## PbMn2Cl6 in P-31m, uniaxial strain ∥ [0001]: +1%
PET-OMat-S (machine-learned potential) results
strain energy Es: 0.208 meV atom⁻¹
uniaxial tensile stress (negative in compression): 0.254 GPa

## Lu4Sc2RhO12 in P1
HSE12s results
magnetic moment per atom: 0.16 μ_B/atom

## full-Heusler MnRu2Sb
HSE06 results
density of states N(E) averaged over approximately EF ± 0.2 eV: 0.313 states/eV per atom
near-EF spin polarization: 62.83 %
maximum atom-resolved spin moment: 4.162 μ_B
measured: ordered moment = 4.4 μB (for Mn, neutron diffraction)

## Hf5Cd4Al in P4/mmm, (001) biaxial strain, ε = +1.5%
HSE06 results
calculated E_gap: 0.00 eV